trigonal Hf3ZrN2S2 (space group P3m1, trigonal)
functional: MACE-MPA-0 (machine-learned potential)
remark: without LO-TO splitting
top optical phonon: 421 cm⁻¹

orthorhombic VRu (space group Cmmm, orthorhombic)
functional: HSE06
remark: without LO-TO splitting
top optical phonon: 286 cm⁻¹

tetragonal In2Ag2SnSb (space group P4mm, tetragonal)
functional: GGA-PBEsol
remark: without LO-TO splitting
top optical phonon: 128 cm⁻¹

TaNb5 (space group C2/m)
functional: r²SCAN
remark: without LO-TO splitting
top optical phonon: 192 cm⁻¹

trigonal Ga4Al4TeSe7 (space group P3m1, trigonal), -1% uniaxial deformation along [11-20]
functional: r2SCAN+D3(BJ)
remark: without LO-TO splitting
top optical phonon: 461 cm⁻¹

hexagonal Sc3C (space group P6_3/mcm, hexagonal)
functional: GGA-PBEsol
remark: without LO-TO splitting
top optical phonon: 676 cm⁻¹

trigonal Sn2ZnSSe2 (space group P3m1, trigonal)
functional: r²SCAN
remark: without LO-TO splitting
top optical phonon: 324 cm⁻¹

wurtzite InN, -1.6% uniaxial deformation along [11-20]
functional: AM05
remark: doubtful: the result may have an error that comes from the set-up or the analysis; without LO-TO splitting
top optical phonon: 560 cm⁻¹
observed: InN (F-43m): highest zone-centre phonon 457 cm⁻¹ (film, Raman scattering)

orthorhombic La3PAs2 (space group Immm, orthorhombic)
functional: HSE06
remark: without LO-TO splitting
top optical phonon: 226 cm⁻¹

monoclinic ZrPt2S2Se4 (space group C2/m, monoclinic), in the unit cell of ZrSn2S2Se4
functional: r2SCAN+rVV10
remark: without LO-TO splitting
top optical phonon: 328 cm⁻¹

tetragonal Sr4BiTe2Br (space group I4/mmm, tetragonal)
functional: r²SCAN
remark: without LO-TO splitting
top optical phonon: 127 cm⁻¹

monoclinic InGa2P2Sb (space group Cm, monoclinic)
functional: PET-OMAD-S (machine-learned potential)
remark: without LO-TO splitting
top optical phonon: 353 cm⁻¹

In2AlAs2Sb (space group P3m1), on the lattice of In2AlP2Sb
functional: HSE06
remark: without LO-TO splitting
top optical phonon: 347 cm⁻¹

monoclinic SrCa4CdSe6 (space group C2/m, monoclinic)
functional: PET-OMAD-S (machine-learned potential)
remark: without LO-TO splitting
top optical phonon: 227 cm⁻¹

CsIrS2 (space group P-3m1)
functional: HSE06
remark: without LO-TO splitting
top optical phonon: 345 cm⁻¹

monoclinic Cd3In2GaP3Se3 (space group Cm, monoclinic), ε_biax = +0.8% in the (010) plane
functional: PET-OMat-S (machine-learned potential)
remark: without LO-TO splitting
top optical phonon: 320 cm⁻¹

trigonal NiCu3Al2 (space group P-3m1, trigonal)
functional: PET-OMat-S (machine-learned potential)
remark: without LO-TO splitting
top optical phonon: 324 cm⁻¹

Sb4Se3 (space group R-3m), +2% uniaxial strain along [1-100]
functional: rVV10
remark: without LO-TO splitting
top optical phonon: 178 cm⁻¹

tetragonal ScPtLi2 (space group P4/mmm, tetragonal), P = 10 GPa
functional: GGA-PBEsol
remark: without LO-TO splitting
top optical phonon: 482 cm⁻¹

tetragonal HfZrZnIn (space group I4/mmm, tetragonal)
functional: HSE06
remark: without LO-TO splitting
top optical phonon: 205 cm⁻¹

tetragonal SrCa2NSb (space group P4/mmm, tetragonal)
functional: GGA-PBEsol
remark: without LO-TO splitting
top optical phonon: 316 cm⁻¹

trigonal TiMoSSe3 (space group P3m1, trigonal), ε_biax = +1.6% in the (0001) plane, all other strains zero
functional: rVV10
remark: without LO-TO splitting
top optical phonon: 344 cm⁻¹

trigonal Sn6SiC (space group P3m1, trigonal), ε_biax = +0.75% in the (0001) plane
functional: GFN1-xTB (tight binding)
remark: without LO-TO splitting
top optical phonon: 535 cm⁻¹

Li2PtO3 (space group C2/m), at 10 GPa
functional: r²SCAN
remark: without LO-TO splitting
top optical phonon: 641 cm⁻¹